First-principles data

cubic mercury(II) fluoride was studied in optB86b-vdW, where its density equals 9.11 g/cm³ and its energy above competing phases equals -189 meV/atom. Within crystal optics for second-harmonic generation (r²SCAN's bands, shifted to HSE06's gap), Ba2TiSnO6 in Amm2, #38 (wavelength: 800) is found to have a birefringence at 800 nm of 0.052 and a shortest phase-matched harmonic of 527 nm. K3NaHfTe4 in Pnma, #62 was studied in DFT-HSE06, where its calculated least direct gap equals 3.05 eV. Within r²SCAN, of the electrons alone, at long wavelengths, VSbO4 in C2/c is found to have a birefringence of 0.472 and a refractive index of 2.448. Na2InSn in P-6m2 was studied in r²SCAN+rVV10, where its net moment equals 0.00 μB per atom. NaHg2InO4 in C2/m, #12 was studied in r²SCAN+rVV10, where its volume equals 15.0 Å³ per atom. Cs2MnGeCl6 in Amm2, #38 was studied in DFT-HSE06, where its calculated band gap equals 2.78 eV. Within DFT-r2SCAN, Ag2SrSiSe4 in I222, #23 is found to have a mean electron mass of 0.23 electron masses. Within Boltzmann equation in r²SCAN+rVV10, CsP in P212121 (temperature: 300) is found to have a mean lattice thermal conductivity at 300 K by the Boltzmann equation in r2SCAN of 0.54 W/(m K). Within DFT-r2SCAN, FeGeSe2 in Pmn21, #31 is found to have a largest atomic moment of 3.10 μB, a magnetisation of 0.00 T and a lead of parallel spins over the best other order of -278.1 meV per magnetic atom. Ra2YSbO6 in Fm-3m was studied in DFT-r2SCAN, where its static permittivity equals 18.4. Within r²SCAN+rVV10, PdPt2S6 in P3m1, #156 is found to have a volume of 19.0 Å³ per atom. Zr3PbH in Pm-3m was studied in DFT-r2SCAN, where its largest atomic moment equals 0.09 μB, its magnetisation equals 0.10 T, its size of the spin polarisation at Fermi level equals 33 % and its lead of parallel spins over the best other order equals 2.9 meV per magnetic atom. Within DFT-r2SCAN, AuCu3-type YTl3 is found to have a width of the hyperbolic range of photon energy of 0.00 eV, a chroma C* of 6, a lightness L* of 88, a redness a* of -1, a yellowness b* of 6 and a least plasma energy over polarisations of 6.52 eV. Ca2Pt in Fm-3m, #225 was studied in r²SCAN+rVV10, where its net moment equals 0.00 μB per atom. SrPbS2 in R-3m, #166 was studied in DFT-r2SCAN, where its volume equals 27.3 Å³ per atom. PdCuH in P4/mmm, #123 was studied in DFT-r2SCAN, where its energy of formation equals -0.06 eV per atom. AgSbP2Se6 in P21, #4 was studied in DFT-r2SCAN, where its electronic permittivity equals 8.80, its lowest optical vibration at Γ equals 34 cm⁻¹ and its highest vibration at Γ, with the longitudinal shift equals 482 cm⁻¹. trechmannite (AgAsS2) was studied in r²SCAN+rVV10, where its volume equals 21.3 Å³ per atom. In experiments on AgAsS2 (R-3), the volume is 21.44 Å³/atom (diffraction). Sr2AsCl in R-3m, #166 was studied in G0W0 from r²SCAN (with r²SCAN's spin-orbit coupling added), where its calculated least direct gap by G0W0 with spin-orbit coupling equals 2.49 eV and its calculated excess of the least direct gap over the band gap by G0W0 with spin-orbit coupling equals 0.00 eV. Within linear response in r²SCAN, CuBe3 in P63/mmc, #194 is found to have an electron-phonon coupling λ of 0.43. Within phonons alone in PBEsol, at 300 K, RbRhAs in P4/nmm is found to have a mean free path of electrons at 300 K of 8.1 nm. SrSn2 in R-3m was studied in anisotropic Eliashberg theory in PBEsol, where its superconducting temperature by anisotropic Eliashberg theory equals 0.0 K. Within r²SCAN+rVV10, Cs2Ni3As3 in P-6m2, #187 is found to have an energy of formation of -0.42 eV per atom. Within r²SCAN+rVV10, CaPtP in Pmc21, #26 is found to have a volume of 19.5 Å³ per atom. Sn2IF3 in C2221, #20 was studied in r²SCAN, static, by perturbation theory, where its largest static d for like polarisations equals 0.35 pm/V and its powder-averaged static d equals 0.25 pm/V. InPS4 in I-4 was studied in r²SCAN+rVV10, where its static permittivity equals 8.7. KLiHgS2 in P3m1 was studied in DFT-r2SCAN, where its hole mass in the heaviest direction equals 2.84 mₑ, its holes' distance to the next band at their edge equals 0.00 eV, its least vertical distance from the electrons' band to the next, near its edge equals 3.47 eV, its holes' least distance to the next band, among the states near their edge equals 0.00 eV, its distance from the electrons' edge to the other spin's equals 0.00 eV and its distance from the holes' edge to the other spin's equals 0.00 eV. Within PBEsol with the coupling to phonons, YRhSn2 in Cmcm is found to have a Sommerfeld coefficient γ of 5.70 mJ/(mol K²). KBaCoF6 in F-43m, #216 was studied in r²SCAN+U, where its share of the heat-carrying phonons' scattering that is by four-phonon collisions at 300 K by the Boltzmann equation in r2SCAN+U equals 24 %. Within DFT-HSE06, anhydrous magnesium oxalate in P21/c, #14 is found to have a volume of 10.4 Å³ per atom. Within DFT-r2SCAN, K2CdSnS4 in C2, #5 is found to have a bulk modulus of 24 GPa.